DFT results

When SiC (P4₂/mnm, no. 136) is calculated with DD-r²SCANH, the calculated smallest direct gap is 4.258 eV. As measured, SiC (cubic, F-43m) has a smallest direct gap of 6.0 eV (300 K).
We ran DFT (LDA) on TaAlSrBaO₆ (F-43m, no. 216) (remark: doubtful: the cell and its end members may not have kept one structure) and found that its energy of mixing from Sr2AlTaO6 and Ba2AlTaO6 in the Fm-3m structure is 8.631 meV/atom.
We ran r²SCAN+SOC on PbGeP₂ (I-42d, no. 122) and found that its volume is 24.0 Å³/atom.
When Sn₂AuZr (P4/mmm, no. 123) is calculated with PET-MAD-S 1.6 (machine-learned potential), the volume is 21.1 Å³/atom.
When SbGaF₆ (R-3, no. 148) is calculated with EV93, the calculated smallest direct gap is 4.471 eV.
We ran DFT-HSE06 on Cd3SnS2Se2 (Cmmm) and found that its volume is 22.7 Å³/atom.
We ran DFT-PBEsol on Cd₂Mg₂Se₂TeS (P1, no. 1) and found that its bulk modulus is 48 GPa.
We ran DFT-PBEsol on CuNi₃Mn₂ (P4/mmm, no. 123) (using the Mn₂Pd₃Cu cell parameters) and found that its magnetic moment is 0.00 μB/atom.
We ran rev-vdW-DF2 on TaS2H (R3m) and found that its elastic constant C13 is 9.70 GPa, its elastic constant C33 is 44.16 GPa, its elastic constant C44 is 12.95 GPa and its Poisson's ratio (Hill average) is 0.236.
When InGa3N3As (Cm) is calculated with PET-OMAD-S (machine-learned potential), the elastic Debye temperature is 411.1 K.
We ran DFT-PBEsol on Ti2SiSn (I-4m2) and found that its formation energy is -0.44 eV/atom.
When Y₆Sb₃AsSe₂ (C2, no. 5) is calculated with optB88-vdW (remark: doubtful: it includes the strain energy of another functional's geometry), the energy of mixing from Y3Sb2Se and Y3As2Se in the Immm structure is 9.468 meV/atom.
We ran r²SCAN+SOC on Sc₂Se (I4/mmm, no. 139) and found that its volume is 19.4 Å³/atom.
We ran DFT-r2SCAN on GaAu₂TiLa (I-4m2, no. 119) and found that its density of states within about 0.2 eV of the Fermi level is 0.774 states/eV per atom, its Drude plasma energy (mean over directions) is 2.531 eV, its Drude plasma energy (in the basal plane) is 2.837 eV, its Drude plasma energy (along c) is 1.767 eV, its resistivity times mean free path, ρλ (mean over directions) is 19.51 10⁻¹⁶ Ω m² and its resistivity times mean free path, ρλ (in the basal plane) is 15.72 10⁻¹⁶ Ω m².
When Cd₂CuTi₂Zr (I4/mmm, no. 139) is calculated with HISS (remark: doubtful: it relaxed to a cell whose proportions differ from the given one's by over 8%), the volume is 18.9 Å³/atom.
We ran DFT-PBEsol on ZnIr₂V (P4/mmm, no. 123) (under biaxial strain of +2% in the (001) plane) (remark: without LO-TO splitting) and found that its highest zone-center phonon is 295 cm-1.
When Mn₂ZrO₆ (P-31m, no. 162) is calculated with DFT-PBEsol (remark: not the ground state), the volume is 10.2 Å³/atom.
When CuCo₄Y₅ (P4/mmm, no. 123) is calculated with DFT-r2SCAN, the formation energy is -0.15 eV/atom.
We ran DD-RSH-CAM on ZnCN₂ (C2/m, no. 12) and found that its calculated band gap is 4.44 eV. When ZnCN2 (I-42d) is measured, the band gap is 4.32 eV (indirect gap).
When PbTi₂Sr₃O₉ (P-3m1, no. 164) is calculated with CAM-B3LYP (remark: without LO-TO splitting), the highest zone-center phonon is 844 cm-1.
We ran DFT (LDA) on Pb3MgSe2Te2 (R3m) (+2% biaxial strain in the (10-10) plane, other dimensions held) and found that its energy relative to the unstrained cell is 8.259 meV/atom and its mean in-plane stress, positive in tension is 2.268 GPa.
We ran DFT-PBEsol on Ti2NiAg (P4/mmm) and found that its volume is 14.6 Å³/atom.
When Mo₃Nb₅ (P4/mmm, no. 123) is calculated with DFT-r2SCAN (remark: without LO-TO splitting), the highest zone-center phonon is 250 cm-1.
We ran DFT-r2SCAN on CsRbAuBi (Ama2) (on the lattice of CsKAuBi) (remark: doubtful) and found that its mean electronic relative permittivity is 7.281 and its long-wavelength refractive index (mean over directions) is 2.698.
When Ba2AuIn3 (Cm) (-3% biaxial strain in the (001) plane) is calculated with DFT-PBEsol, the lowest optical phonon at the zone centre (negative if imaginary) is 44.26 cm⁻¹.
We ran PET-OMAD-S (machine-learned potential) on AlAu₂Ca (R-3m, no. 166) (remark: without LO-TO splitting) and found that its highest zone-center phonon is 270 cm-1.
When thortveitite-type Mg₂P₂O₇ is calculated with DFT-PBEsol, the bulk modulus is 126 GPa.
We ran r²SCAN+SOC on AgLa₂Ba (P4mm, no. 99) and found that its calculated band gap is 0.00 eV.
When MoN (Pm-3m, no. 221) is calculated with mBEEF, the density of states within about 0.2 eV of the Fermi level is 0.357 states/eV per atom.
We ran DFT-HSE06 on Ag₂NiY₃ (P4/mmm, no. 123) and found that its volume is 22.6 Å³/atom.
We ran DFT-r2SCAN on Zn₂Ga₂Mg (I4/mmm, no. 139) and found that its density is 5.608 g/cm³, its mean distance to the nearest neighbour is 2.597 Å, its lattice constant a is 3.918 Å, its lattice constant c is 11.36 Å and its mean distance from the Zn site to its 8 nearest neighbours is 2.657 Å.
We ran DFT-PBEsol on Nb₂Ta₃VC₃ (P3m1, no. 156) and found that its lowest optical phonon at the zone centre (negative if imaginary) is 53.39 cm⁻¹, its resistivity from phonons at 300 K (in the basal plane) is 29.65 μΩ cm, its resistivity from phonons at 300 K (along c) is 32.66 μΩ cm, its electron-phonon coupling constant λ is 0.208 and its electrons' mean free path at 300 K is 11.87 nm.